PbSe (Fm-3m), at 4 GPa | WC | V/N: 27.0 Å³ per atom [observed: PbSe (Fm-3m) at ambient pressure: volume = 28.71 Å³/atom (diffraction)]
orthorhombic NbWCN (No. 25) | PET-OMat-S (machine-learned potential) | V/N: 10.9 Å³ per atom
tetragonal Ga$_2$AlP$_3$ (No. 119) | PBE | V/N: 20.9 Å³ per atom
CuPt-ordered Ga$_2$PAs | PBEsol | V/N: 21.3 Å³ per atom
tetragonal HfZr$_3$O$_8$ (No. 115) | PBEsol | V/N: 11.0 Å³ per atom
trigonal HfTiVN$_3$ (No. 164), P$\bar{3}$m1-type order, 0% pairs of dissimilar atoms | PET-MAD-S 1.6 (machine-learned potential) | V/N: 9.9 Å³ per atom
orthorhombic WNb (No. 65) | PBE | V/N: 16.9 Å³ per atom
orthorhombic Zr$_5$Nb (No. 25) | PET-OMAD-S (machine-learned potential) | V/N: 21.4 Å³ per atom
Hf3Nb5N8 (Fmm2), +1.5% biaxial strain in the (001) plane | MACE-MPA-0 (machine-learned potential) | V/N: 11.3 Å³ per atom
tetragonal CoNiCu$_2$ (No. 99) | EAM (force field) | V/N: 11.4 Å³ per atom
elpasolite Cs$_2$LiLuCl$_6$ | PBE | V/N: 29.3 Å³ per atom
tetragonal MoGeSi (No. 107), +2% isotropic strain within the (001) plane | PBE | V/N: 15.0 Å³ per atom
scandium titanium aluminum oxide Sc2TiAlO6 (No. 123) | PBEsol | V/N: 10.2 Å³ per atom
rhombohedral TiMoN$_2$ (No. 166) | PBE | V/N: 9.9 Å³ per atom
SnCdZn2O4 (Pm) | MACE-MPA-0 (machine-learned potential) | V/N: 14.4 Å³ per atom
tetragonal Ni$_4$FePt$_3$ (No. 139) | EAM (force field) | V/N: 12.0 Å³ per atom
rhombohedral K$_2$MoCl$_3$Br$_3$ (No. 160), uniaxially strained by -0.75% along [0001] | PBE | V/N: 30.5 Å³ per atom
trigonal Te (P3121), +1.5% uniaxial strain along [11-20] | PBE+D3(BJ) | V/N: 32.0 Å³ per atom [observed: unstrained Te (P3221): volume = 33.77 Å³/atom (diffraction)]
Ga5AlN6 (R3), +0.5% uniaxial strain along [0001] | r2SCAN | V/N: 11.3 Å³ per atom
YScB2O6 (R-3), +2% biaxial strain in the (0001) plane | PBE | V/N: 11.3 Å³ per atom
LaHf3Bi5 (P-62m) | PBE | V/N: 40.8 Å³ per atom
trigonal Sn$_5$S$_7$Se$_3$ (No. 156), P3m1-type order, 20% pairs of dissimilar atoms | PBE+D3(BJ) | V/N: 23.3 Å³ per atom
VTaC2 (R-3m) | PET-OMat-S (machine-learned potential) | V/N: 10.2 Å³ per atom
CdZnSe2 (P3m1), -1% uniaxial strain along [1-100] | Stillinger-Weber (force field) | V/N: 25.0 Å³ per atom
ZrWGe2Si2 (Amm2) | PET-OMat-S (machine-learned potential) | V/N: 15.9 Å³ per atom
tetragonal InGa$_4$As$_5$ (No. 119), -2% isotropic strain within the (110) plane | SevenNet-l3i5 (machine-learned potential) | V/N: 24.4 Å³ per atom
hexagonal NbMoSe$_4$ (No. 187) | PBE+D3(BJ) | V/N: 20.4 Å³ per atom
monoclinic ScSbSeTe$_2$ (No. 8) | PBE+D3(BJ) | V/N: 26.6 Å³ per atom
monoclinic NbW$_2$SiGe$_5$ (No. 8) | PBEsol | V/N: 15.0 Å³ per atom
orthorhombic scandium orthotantalate (No. 30) | r2SCAN | V/N: 11.6 Å³ per atom
monoclinic Mo$_3$Mn$_3$Sn$_2$ (No. 6) | LDA | V/N: 14.4 Å³ per atom
orthorhombic zirconium titanate (No. 65) | LAK | V/N: 11.9 Å³ per atom